Compound	Space group	Case	measured	Functional	Calculated least direct gap [eV]
orthorhombic barium magnesium tetrafluoride (BaMgF4)	No. 36	-	optical gap = 9.5 eV (absorption onset from transmission and excitation spectra)	MS2	7.63
CaMg2Bi2	P-3m1	-	-	r2SCAN0	2.05
3R-zirconium(II) chloride	No. 160	-	-	HSE06 hybrid DFT	2.18
γ-CsPbI3	Pnma	-	-	BEEF-vdW	1.99
LiMnPO4	Pnma	-	-	r2SCANh	5.01
monoclinic NaSb	No. 14	based on the r²SCAN-rVV10 crystal structure	band gap = 0.82 eV	QSGW with the vertex	1.30
wurtzite MgTe	P63mc	-	band gap = 3.49 eV (β, wurtzite, direct)	DFT (PBEsol)	2.35
triclinic Ba2B10O17	No. 2	r2SCAN-optimized structure	-	LAK	6.45
corundum-type Mg4Ta2O9	-	r2SCAN-optimized structure	-	QSGW with the vertex	7.86
CaGa2O4	Pna21	-	-	B3LYP	5.04
monoclinic BaIn2O4	No. 14	-	band gap = 2.8 eV (monoclinic, powder, diffuse reflectance)	PBE0	3.50
cubic thallium manganese trichloride	-	-	-	r2SCAN0	6.26
tetragonal Cs2Ag2TiS4	No. 132	based on the r²SCAN-rVV10 crystal structure	-	G0W0@PBE	3.33
Ba2GaSe4	P21/c	-	band gap = 1.63 eV (UV/vis/NIR diffuse reflectance)	vdW-DF3-opt2	0.91
monoclinic CsInTe2	No. 15	-	-	DFT (PBE)	1.36
orthorhombic disilver tungstate (Ag2WO4)	No. 34	-	optical gap = 3.22 eV (at an unstated temperature, on a commercial sample)	rev-vdW-DF2	1.69